Q: What does PET-OMAD-S+D3(BJ) (machine-learned potential) give for trigonal ordered Cd0.25Hg0.25Zn0.5Se (space group #156)?
A: The lowest optical phonon frequency at Γ (imaginary shown as negative) is 19.10 1/cm.

Task: estimate the Stillinger-Weber (force field) result for rhombohedral cadmium sulfide CdS (space group #160).
Answer: lowest optical phonon frequency at Γ (imaginary shown as negative) 53.90 1/cm

Q: What does DFT-PBEsol give for rhombohedral Co-Pt-Al compound CoPt2Al4 (space group #166)?
A: The lowest optical phonon frequency at Γ (imaginary shown as negative) is 80.64 1/cm.

Q: What does DFT-PBEsol give for rhombohedral Ag8SF6 (space group #148) (under biaxial strain of +0.5% in the (10-10) plane)?
A: The lowest optical phonon frequency at Γ (imaginary shown as negative) is 29.48 1/cm.

Q: What does PET-MAD-S 1.6 (machine-learned potential) give for CsCdYF6 (space group P312)?
A: The lowest optical phonon frequency at Γ (imaginary shown as negative) is 57.54 1/cm.

Q: What does DFT (r2SCAN) give for trigonal SrGeTeO6 (space group #149)?
A: The lowest optical phonon frequency at Γ (imaginary shown as negative) is 126.4 1/cm, the direction-averaged optical dielectric constant is 3.223, the orientationally averaged refractive index in the long-wavelength limit is 1.795 and the linear birefringence (e-ray index minus o-ray index) is -0.155.

Task: estimate the MEAM (force field) result for PdCu2 (space group C2/m) (-1.2% uniaxial strain along [100]).
Answer: lowest optical phonon frequency at Γ (imaginary shown as negative) 113.0 1/cm

Task: estimate the rVV10 result for tetragonal cesium manganese arsenide CsMnAs (space group #129) (remark: not the ground state).
Answer: lowest optical phonon frequency at Γ (imaginary shown as negative) 42.35 1/cm

Task: estimate the DFT (r2SCAN) result for xenotime-type LuPO4.
Answer: lowest optical phonon frequency at Γ (imaginary shown as negative) 119.8 1/cm, lattice thermal conductivity (κ_xx + κ_yy + κ_zz)/3 at 300 K 14.99 W/(m·K), lattice thermal conductivity κ_⊥ (normal to c) at 300 K 13.66 W/(m·K), lattice thermal conductivity κ_L along c at 300 K 17.65 W/(m·K) and average κ_L at 300 K (isotopically pure) 15.01 W/(m·K)
In experiments on it, the thermal conductivity is 11.97 W/(m K) (polycrystal, 98% dense, 293 K, from thermal diffusivity and specific heat).

Q: What does DFT-PBEsol give for double perovskite Sr2AlNbO6 (under biaxial strain of -1% in the (001) plane)?
A: The lowest optical phonon frequency at Γ (imaginary shown as negative) is -66.78 1/cm.

Q: What does PET-OMat-S+D3(BJ) (machine-learned potential) give for rhombohedral cadmium gallium bismuth telluride CdGa4Bi4Te (space group #160) (under biaxial strain of -1.5% in the (11-20) plane)?
A: The lowest optical phonon frequency at Γ (imaginary shown as negative) is 16.86 1/cm.

Q: What does DFT-PBEsol give for hexagonal silver copper gallium oxide AgCuGa2O4 (space group #187) (under biaxial strain of -2.4% in the (0001) plane)?
A: The lowest optical phonon frequency at Γ (imaginary shown as negative) is 44.88 1/cm.